Computed values

compound	symmetry	case	lab value	functional	remark	result
anti-CdCl2-type Cs2O	R-3m	+2.4% biaxial strain in the (0001) plane	unstrained Cs2O (R-3m): volume 33.10 Å³/atom (diffraction)	DFT-LDA	-	V/N 31.4 Å^3/atom
HgBe2STe2	P3m1, no. 156	-	-	PET-OMat-S (machine-learned potential)	without LO-TO splitting	top zone-centre optical mode 573 1/cm
InGa2AlSb2As2	Cm	at 2 GPa	-	PET-MAD-S 1.6 (machine-learned potential)	-	V/N 26.4 Å^3/atom
ordered Sn0.25Si0.75	P-4m2, no. 115	+1.2% [001]/[100] shear strain	-	SCAN	-	calculated E_g 0.38 eV
MoTaS3Se	P-6m2	-	-	GGA-PBE	doubtful: the average over energy may be far from the value at the Fermi level itself, and can even change the other way	electronic density of states near the Fermi level (within about 0.4 eV) 0.338 states/eV per atom
4H-carborundum	-	uniaxially strained by -2.4% along [0001]	-	Tersoff (force field)	-	lowest optical phonon frequency at Γ (imaginary shown as negative) 211.2 1/cm
gallium(III) phosphide	-	-	melting point 1467 °C	r²SCAN	-	melting point 1758 K
potassium iodide	-	freestanding sheet, at the lattice parameters of TlI	-	DFT-LDA	without LO-TO splitting	top zone-centre optical mode 130 1/cm
ordered Sn0.25Si0.75O2	P2/m, no. 10	-	-	PET-OMAD-S (machine-learned potential)	-	V/N 8.9 Å^3/atom
Ge2As2STe4	Cm, no. 8	-	-	GGA-PBEsol	-	heat of formation -0.02 eV/atom
Cs2ZrI6	Fm-3m	-	-	MACE-MPA-0 (machine-learned potential)	-	polycrystalline longitudinal elastic wave velocity v_l 1.568 km/s; transverse acoustic velocity v_T in polycrystalline form 0.868 km/s; θ_D from elastic constants 78.97 K
W3NbS4Te4	Pm, no. 6	-	-	PBE+D3(BJ)	-	V/N 21.6 Å^3/atom